First-principles data

1. gamma-CuTi-type TiAg: DFT-PBEsol lattice constant a 2.872 Å, lattice constant c 8.040 Å, density 7.800 g/cm³, mean distance to the nearest neighbour 2.819 Å, shortest distance between two atoms 2.766 Å; vs measured: a = 4.11 Å (tP4)
2. Ba2NbSnO6 [P4/mmm]: DFT-PBEsol lattice constant a 4.127 Å, lattice constant c 8.332 Å
3. In2GaAl3N6 [Cm], substitutional Ge on the Al site (site 1 of 3), substituted fraction x = 1/9: DFT-PBE lattice constant a 12.19 Å, lattice constant b 3.278 Å, lattice constant c 7.829 Å, mean distance from the doped site to its 4 nearest neighbours 1.919 Å, change in volume per atom 1.136 %
4. Co2NiSi6 [P-3m1]: DFT-PBEsol lattice constant a 3.773 Å, lattice constant c 9.190 Å, density 5.058 g/cm³, mean distance to the nearest neighbour 2.282 Å, shortest distance between two atoms 2.262 Å
5. RuRhAgAl [F-43m]: DFT-PBE lattice constant a 6.182 Å, density 9.524 g/cm³, mean distance to the nearest neighbour 2.677 Å, shortest distance between two atoms 2.677 Å
6. Sc3InN4 [Fmmm], substitutional S on the N site (site 2 of 3), substituted fraction x = 1/16: DFT-PBE lattice constant a 6.501 Å, lattice constant b 9.234 Å, lattice constant c 13.06 Å, mean distance from the doped site to its 6 nearest neighbours 2.472 Å, change in volume per atom 3.241 %
7. KAlF4 [I-4m2], Cs substituting for K, 1 in 8: DFT-PBE lattice constant a 7.366 Å, lattice constant c 3.856 Å, mean distance from the doped site to its 8 nearest neighbours 3.062 Å, change in volume per atom 3.901 %
8. BeZn3S4 [P3m1], substitutional Cl on the S site (site 2 of 4), substituted fraction x = 1/16: DFT-r2SCAN (remark: doubtful: the cell, or its vacuum, may be too small for this result) lattice constant a 3.753 Å, lattice constant c 12.22 Å, mean distance from the doped site to its 4 nearest neighbours 2.763 Å, change in volume per atom 2.042 %
9. trinickel tellurate (Ni3TeO6) [R3], substitutional N on the O site (site 2 of 2), substituted fraction x = 1/24: DFT-PBEsol (remark: not the ground state) lattice constant a 5.076 Å, lattice constant c 13.68 Å, mean distance from the doped site to its 4 nearest neighbours 1.957 Å, change in volume per atom -0.369 %
10. Mo4S3Te5 [P3m1], substitutional P on the Te site (site 1 of 5), substituted fraction x = 1/15: rev-vdW-DF2 lattice constant a 3.382 Å, lattice constant c 26.39 Å, mean distance from the doped site to its 3 nearest neighbours 2.457 Å, change in volume per atom -1.707 %
11. calcite-type gallium orthoborate, substitutional Si on the B site, substituted fraction x = 1/8: DFT-r2SCAN lattice constant a 4.607 Å, lattice constant c 14.46 Å, mean distance from the doped site to its 3 nearest neighbours 1.669 Å, change in volume per atom 3.415 %
12. MoGeSi [Pnma]: DFT-PBEsol lattice constant a 6.199 Å, lattice constant b 3.365 Å, lattice constant c 8.488 Å
13. ScVSn2 [Pmn21]: DFT-PBEsol lattice constant a 4.242 Å, lattice constant b 7.078 Å, lattice constant c 5.477 Å, density 6.731 g/cm³, mean distance to the nearest neighbour 2.754 Å, shortest distance between two atoms 2.706 Å
14. Pt5S2Se8 [P-3m1], Cl substituting for Se (site 2 of 4), 1 in 32: PBE+D3(BJ) lattice constant a 3.732 Å, lattice constant c 23.97 Å, mean distance from the doped site to its 3 nearest neighbours 2.564 Å, change in volume per atom 0.365 %
15. Mo4SSe7 [Pm]: rev-vdW-DF2 lattice constant a 5.688 Å, lattice constant b 3.285 Å, lattice constant c 12.95 Å
16. NbWS4, ultrathin sheet: DFT (LDA) lattice constant a 3.217 Å, lattice constant b 5.585 Å, mean distance to the nearest neighbour 2.401 Å, height between the outermost atoms 3.116 Å, mean distance from S to its 3 nearest neighbours 2.416 Å
17. monoclinic InGaO3 [C2/m], substitutional Sn on the Ga site, substituted fraction x = 1/6: DFT-PBE lattice constant a 13.32 Å, lattice constant b 3.304 Å, lattice constant c 6.153 Å, mean distance from the doped site to its 4 nearest neighbours 2.012 Å, change in volume per atom 3.208 %
18. SnSiGe2 [P3m1], substitutional Ga on the Si site (site 2 of 3), substituted fraction x = 1/9: DFT-PBE lattice constant a 4.186 Å, lattice constant c 20.48 Å, mean distance from the doped site to its 4 nearest neighbours 2.534 Å, change in volume per atom 0.171 %
19. SrAl2Si2 [P-3m1]: DFT-PBE lattice constant a 4.204 Å, lattice constant c 7.429 Å, density 2.887 g/cm³, mean distance to the nearest neighbour 2.663 Å, shortest distance between two atoms 2.535 Å; vs measured: a = 4.183, c = 7.41 Å (single crystal, 90 K, single-crystal diffraction)
20. Pt3NiSi4 [Pm]: DFT-PBE lattice constant a 5.500 Å, lattice constant b 3.570 Å, lattice constant c 5.948 Å, β of the conventional cell 90.21 °
21. MgZn [Amm2]: DFT-r2SCAN lattice constant a 4.464 Å, lattice constant b 3.019 Å, lattice constant c 5.334 Å, density 4.144 g/cm³, mean distance to the nearest neighbour 2.843 Å, mean distance from Zn to its 12 nearest neighbours 2.946 Å
22. ZrReSi [P31m], substitutional Sc on the Zr site, substituted fraction x = 1/9: DFT-r2SCAN lattice constant a 6.969 Å, lattice constant c 3.420 Å, mean distance from the doped site to its 11 nearest neighbours 2.865 Å, change in volume per atom -0.142 %
23. SiGe [P3m1]: DFT-PBE lattice constant a 3.970 Å, lattice constant c 9.716 Å
24. Cd5ZnSeTe5 [P3m1]: DFT-r2SCAN lattice constant a 4.527 Å, lattice constant c 22.34 Å